{"compound": "ScInAl2N4", "space_group": "C2/m", "method": "GW (G0W0@r²SCAN)", "calculated direct band gap [eV]": 3.469}
{"compound": "S1 Se3 Zn4", "space_group": "No. 156", "system": "pressurized to 3 GPa", "method": "DD-RSH-CAM", "calculated direct band gap [eV]": 3.245}
{"compound": "Ba2 O6 Sn1 Zr1", "space_group": "No. 123", "method": "r²SCAN", "calculated direct band gap [eV]": 3.317, "experimental value": "BaZr0.5Sn0.5O3 (alloy, Pm-3m): band gap 4.2 eV (UV-vis diffuse reflectance at room temperature)"}
{"compound": "Hf2 S3 Se3 Sn1", "space_group": "No. 156", "system": "under biaxial strain of -1.5% in the (0001) plane", "method": "B3LYP+SOC", "calculated direct band gap [eV]": 1.967}
{"compound": "Al3 Rh1 S6", "space_group": "No. 148", "system": "uniaxial strain ∥ [0001]: +1.6%, transverse dimensions constant", "method": "HSE06", "calculated direct band gap [eV]": 2.150}
{"compound": "SbGaO3", "space_group": "Pcca", "method": "N12-SX", "calculated direct band gap [eV]": 2.975}
{"compound": "Ge1 Se4 Sn1", "space_group": "No. 12", "system": "under biaxial strain of -0.75% in the (100) plane", "method": "N12-SX", "calculated direct band gap [eV]": 1.038}
{"compound": "Bi1 Br6 K1 Na2", "space_group": "No. 146", "system": "under biaxial strain of +1.6% in the (0001) plane", "method": "r²SCAN", "calculated direct band gap [eV]": 4.051}